* Cu3Au-type TiPt3: r2SCAN ⟨v_F⟩ 2.851 10⁵ m/s, polycrystalline shear modulus in the Voigt-Reuss-Hill approximation 118.8 GPa, polycrystalline Young's modulus (Hill) 309.1 GPa, C11 375.4 GPa, C12 201.9 GPa, C44 146.6 GPa
* molybdic anhydride-II: r2SCAN+rVV10 theoretical lowest direct band-gap energy E_dir 2.976 eV [measured: MoO3 (orthorhombic alpha-MoO3, Pnma): smallest direct gap = 3.2 eV (nanostructure, diffuse reflectance spectroscopy)]
* MgZnO2 in No. 160, +0.8% isotropic strain within the (0001) plane: PBEsol lattice parameter a 3.260 Å, lattice constant c 15.61 Å, ρ 4.218 g cm⁻³, mean NN distance 1.976 Å, shortest O nearest-neighbour distance 1.974 Å, d_max from O to its first coordination shell 1.993 Å
* Ti3InN in Pm-3m, +0.75% uniaxial strain along [110]: vdW-DF-cx strain energy per atom -0.217 meV/atom, σ_uniaxial (tensile > 0) 0.315 GPa